Simulation summary

compound  symmetry  system  functional  mean atomic volume [A^3/atom]  expt.
Al5Sb3Se3  Pmm2  +0.8% uniaxial strain along [010]  HSE06  29  -
SnZrO4  I41md  -  MACE-MPA-0+D3(BJ) (machine-learned potential)  13  -
InCuRbF6  P312  -  SevenNet-l3i5 (machine-learned potential)  18  -
36H-SiC  P3m1  -0.75% biaxial strain in the (0001) plane  HSE06  10  unstrained SiC (P3m1): volume = 10.33 Å³/atom (diffraction)
krypton  Fm-3m  -  HSE06+D3  56  -
Mg2BaP2O8  P-3  -2% (0001) biaxial strain  HSE06  15  -
AlIn4N3As2  Cm  -2% strain applied along the [010] axis  PET-OMat-S (machine-learned potential)  19  -
MgGaZn2  Pmma  +2% strain applied along the [001] axis  PBEsol  16  -